First-principles data

In1 N3 Sc1 Y1 (I4mm) | PET-MAD-S 1.6 (machine-learned potential) | volume 13.0 Å^3/atom
CaMg2Bi2 (P-3m1), at 2 GPa | PET-OMAD-S (machine-learned potential) (remark: without LO-TO splitting) | highest Γ-point phonon frequency 243 cm⁻¹
Fe4 Nb1 Sb4 V3 (P-43m) | DFT (PBEsol) | heat of formation -0.30 eV atom⁻¹
Be1 Hg1 S2 (R3m), +3.6% uniaxial deformation along [0001] | LAK | electron effective mass m* 0.17 m0
fluorite-type SnO2 | BLYP | volume 11.7 Å^3/atom; vs experiment: SnO2 (P42/mnm): volume 11.92 Å³/atom (diffraction)
Ge2 Ta1 Ti1 (Pmmm) | DFT (PBEsol) | heat of formation -0.26 eV atom⁻¹
zinc-blende BN | DFT (PBEsol) | a 3.607 Å | crystal density 3.511 g/cm3 | average nearest-neighbor distance 1.562 Å | minimum first-shell distance around N 1.562 Å | longest N bond length in the first coordination shell 1.562 Å; vs experiment: a = 3.615 Å (zinc blende, high-pressure form), density 3.5 g/cm³ (cubic, 298 K)
Cu1 O2 Sc1 (R-3m), cell parameters taken from CuInO2 | DFT (PBEsol) (remark: doubtful) | mh* (harmonic average over directions) 1.035 m0
B1 In1 P1 Sb1 (P3m1) | DFT (PBE) | volume 20.7 Å^3/atom
LiAlSi (F-43m) | DFT (PBEsol) | a 5.913 Å | crystal density 1.992 g/cm3 | average nearest-neighbor distance 2.561 Å | minimum first-shell distance around Li 2.561 Å | longest Li bond length in the first coordination shell 2.561 Å; vs experiment: a = 5.93 Å (experimental value quoted from Pearson's Handbook)
FeSi-type RuSi (P2_13) | PET-OMAD-S (machine-learned potential) | polycrystalline longitudinal sound velocity 6.242 km s⁻¹ | polycrystalline transverse sound velocity 3.301 km s⁻¹ | Debye temperature from elastic constants 468.7 K
Be1 O4 S1 (I-4), +2% (001) biaxial strain, out-of-plane dimension fixed | DFT (PBEsol) | average nearest-neighbor distance 1.506 Å | minimum first-shell distance around Be 1.627 Å | longest Be bond length in the first coordination shell 1.627 Å